periclase (magnesium oxide)
functional: PBE
volume: 9.6 Å³/atom
observed: volume = 9.31 Å³/atom (296 K, diffraction)

Sn2S3Se in Pmc21
functional: revPBE+D3(BJ)
volume: 22.6 Å³/atom

indium aluminum antimonide InAl2Sb3 in Imm2, no. 44
functional: PBEsol
volume: 31.0 Å³/atom

Cu5SbAsO10 in P1, no. 1
functional: r²SCAN
volume: 11.9 Å³/atom

ordered TiGa0.5Al0.5 in Pmmm, no. 47
functional: PET-OMAD-S (machine-learned potential)
volume: 15.4 Å³/atom

Ga3BNP3 in Amm2, no. 38
functional: r²SCAN+D3(BJ)
volume: 15.7 Å³/atom

GeSiCSn in R3m, no. 160
functional: PET-OMAD-S (machine-learned potential)
volume: 18.3 Å³/atom

Zn6Ga2AlBN8 in P1, no. 1
functional: PBE+D3(BJ)
volume: 13.2 Å³/atom

δ-GaSe in P63mc
functional: PBE+D4
volume: 24.4 Å³/atom
observed: volume = 24.41 Å³/atom (diffraction)

mercury zinc telluride Hg2ZnTe3 in C2, no. 5
functional: PBE
volume: 31.4 Å³/atom

bcc Fe in Im-3m
functional: PBE
volume: 11.3 Å³/atom
observed: volume = 11.64 Å³/atom (10 K, diffraction)

W-Pt-Ni compound WPtNi in Imm2, no. 44
functional: PBEsol
volume: 13.6 Å³/atom

Ti-W-Ta-Al compound TiWTa4Al18 in Cmmm, no. 65
functional: EAM (force field)
volume: 17.3 Å³/atom

ordered GaP0.5As0.5 in Cm, no. 8
functional: SCAN
volume: 21.4 Å³/atom

AgBP2S6 in C2
functional: rVV10
volume: 21.1 Å³/atom

ordered InSe0.75S0.25 in Pm-3m, no. 221
functional: PET-OMat-S (machine-learned potential)
volume: 25.3 Å³/atom